Computed values

compound, space group, system, functional, ionization energy [eV], expt.
Sr3CaIrO6 (10-11), "R-3c, #167", "top layer Sr, then O, from the bulk band edges", r2SCAN meta-GGA, 3.14, -
NiV2Te2O10 (001), "P-1, #2", "top layer O, then O and V, from the bulk band edges", r2SCAN+U, 6.53, -
alpha-AlAsO4 (10-10), -, "top layer half a layer of AlAs, then 2 O, from the bulk band edges", r2SCAN meta-GGA, 8.48, -
AgAsSe2 (10-14), "R-3m, #166", "top layer AgAsSe2, then AgAsSe2, from the bulk band edges", r2SCAN meta-GGA, 4.39, -
ordered Sc2Se0.5S2.5 (201), "C2/m, #12", "top layer half a layer of Se, then S, from the bulk band edges", HSE06 hybrid DFT, 6.66, -
ordered CdTe0.75Se0.25 (001), "Pmm2, #25", "top layer half a layer of Cd, then 2 Te, from the bulk band edges", HSE06 hybrid DFT, 5.49, -
Li3PO4 (210), "Pnma, #62", "top layer Li, then O and Li, from the bulk band edges", HSE06 hybrid DFT, 7.16, -
Ba2RuO2Se2 (001), "C2/m, #12", "top layer BaSe, then O, from the bulk band edges", HSE06 hybrid DFT, 3.94, -
Pb2Ti3O8, C2/m, "(110) surface, ending in O over O and Pb, from the bulk band edges", HSE06 hybrid DFT, 5.48, -
MgInGaF6 (2-1-14), "P312, #149", "top layer MgInGaF6, then MgInGaF6, from the bulk band edges", r2SCAN meta-GGA, 6.73, -
Ba2GeO4 (011), "P2_1/c, #14", "top layer 2 O, then Ba, from the bulk band edges", HSE06 hybrid DFT, 5.97, -
orthorhombic SrSnO3, Pnma, "(010) surface, ending in SrO over O, from the bulk band edges", HSE06 hybrid DFT, 5.16, "SrSnO3 (Pnma): ionisation energy = 7.923 eV (film, 11 nm, in situ UPS)"